Computed values

DFT (PBE) run on monoclinic Hf₂N₂O (space group Cc) finished: mean distance from the Hf site to its first shell of neighbours = 2.168 Å
DFT-LDA run on rhombohedral CoO₆RuV₂ (space group R3) finished: density of states within about 0.2 eV of the Fermi level = 0.609 states/eV per atom, spin polarisation near the Fermi level = 82.89 %, largest spin moment on one atom = 1.207 μB
DFT (PBE) run on rhombohedral Mn₅NiO₈ (space group R-3m) (remark: not the ground state) finished: volume = 11.1 Å³ per atom
PBE+D3(BJ) run on orthorhombic vanadyl trifluoride (VOF₃) (space group Pnc2) finished: volume = 13.8 Å³ per atom [lab value: VOF3 (P21/c): volume = 13.02 Å³/atom (183 K, diffraction)]
DFT (PBE) run on monoclinic CdCe₂PbPt₂ (space group Cm), +4.5% biaxial strain in the (001) plane, other dimensions held finished: net magnetic moment = 0.26 μB per atom
DFT (PBEsol) run on Ni3Sn2Sb2 (space group C2/m) finished: lattice constant a = 12.10 Å, lattice constant b = 4.022 Å, lattice constant c = 5.301 Å, density = 8.772 g/cm³, mean distance to the nearest neighbour = 2.575 Å, β of the conventional cell = 105.4 °
r2SCAN+rVV10 run on monoclinic ordered Hf₀.₂₅Ti₀.₇₅Si (space group Pm), Pm order with 30% unlike pairs finished: theoretical band gap = 0.00 eV
DFT (PBEsol) run on cubic PtSiV (space group F-43m) finished: density = 9.934 g/cm³, mean distance to the nearest neighbour = 2.460 Å, lattice constant a = 5.680 Å, mean distance from the V site to its 4 nearest neighbours = 2.460 Å